r²SCAN run on NaAuO2 in I41/amd finished: E_f = -0.92 eV/atom
HSE run on diamond cubic Si in Fd-3m finished: E_f = 0.00 eV/atom
r2SCAN+rVV10 run on monoclinic Sb4As3Se in Pm finished: E_f = 0.01 eV/atom
r2SCAN+rVV10 run on Sr2LaY2Se4I2 in P3m1 finished: E_f = -2.07 eV/atom
r2SCAN+U run on rhombohedral Na6SrCaFe4(PO4)6 in R-3 finished: E_f = -2.48 eV/atom
r2SCAN+rVV10 run on monoclinic NaAgGaAlO4 in Pc finished: E_f = -2.10 eV/atom
LDA run on tetragonal Li2BaGa2O2N2 in P4_2/m finished: E_f = -1.62 eV/atom
r2SCAN+U run on orthorhombic NiAlBO4 in Pnma finished: E_f = -2.55 eV/atom
r2SCAN+rVV10 run on monoclinic Cs3SnPTe2 in P2_1/c finished: E_f = -0.89 eV/atom
r²SCAN run on hexagonal ScTi2B2N2 in P6_3/mmc finished: E_f = -1.61 eV/atom
HSE06+D3 run on tetragonal ZnAl2SnAs4 in I-4 finished: E_f = -0.38 eV/atom
r²SCAN run on brannerite-type zinc metavanadate in C2/m finished: E_f = -2.33 eV/atom
r2SCAN+rVV10 run on tetragonal InSn in P4/mmm finished: E_f = 0.09 eV/atom
r2SCAN+U run on LuBiTi2O7 in Ima2 finished: E_f = -3.03 eV/atom
HSE run on trigonal Al4Rh2O9 in P-3c1 finished: E_f = -2.37 eV/atom
r²SCAN run on tetragonal HfBeGa2 in P4/mmm finished: E_f = -0.34 eV/atom
r2SCAN+rVV10 run on rhombohedral K2SrCr2O8 in R-3m finished: E_f = -2.40 eV/atom
HSE06+D3 run on (NH3OH)N5·2H2O in P21/c finished: E_f = -0.40 eV/atom
r²SCAN run on Li2Sc2MgTi2B12 in R3m finished: E_f = -0.70 eV/atom
r2SCAN+U run on tetragonal FeOsO4 in I4_1md finished: E_f = -1.43 eV/atom
GGA-PBEsol run on orthorhombic Ag3TeSe2 in Imm2 finished: E_f = 0.05 eV/atom
r²SCAN run on orthorhombic Ti2TaO2N3 in Cmcm finished: E_f = -2.18 eV/atom
r²SCAN run on La2Cd17 in R-3m finished: E_f = -0.23 eV/atom
r²SCAN run on trigonal Mg3Ti3O2N4 in P-3m1 finished: E_f = -2.16 eV/atom
r²SCAN run on wurtzite gallium mononitride in P6_3mc finished: E_f = -0.63 eV/atom; vs observed: formation enthalpy -100 kJ/mol
r2SCAN+rVV10 run on orthorhombic Zn2BeTe3 in Cmc2_1 finished: E_f = -0.50 eV/atom
LDA run on cubic AcSn3 in Pm-3m finished: E_f = -0.56 eV/atom
r²SCAN run on rhombohedral Sc4P3 in R-3m finished: E_f = -1.43 eV/atom
r2SCAN+rVV10 run on orthorhombic Ba2CaSb2 in Pnma finished: E_f = -1.29 eV/atom
r²SCAN run on GaVO4 in P21/c finished: E_f = -2.32 eV/atom
GGA-PBEsol run on W3Ge2 in I4/mmm finished: E_f = 0.03 eV/atom
r²SCAN run on tetragonal Fe2CoIr in P4/mmm finished: E_f = -0.19 eV/atom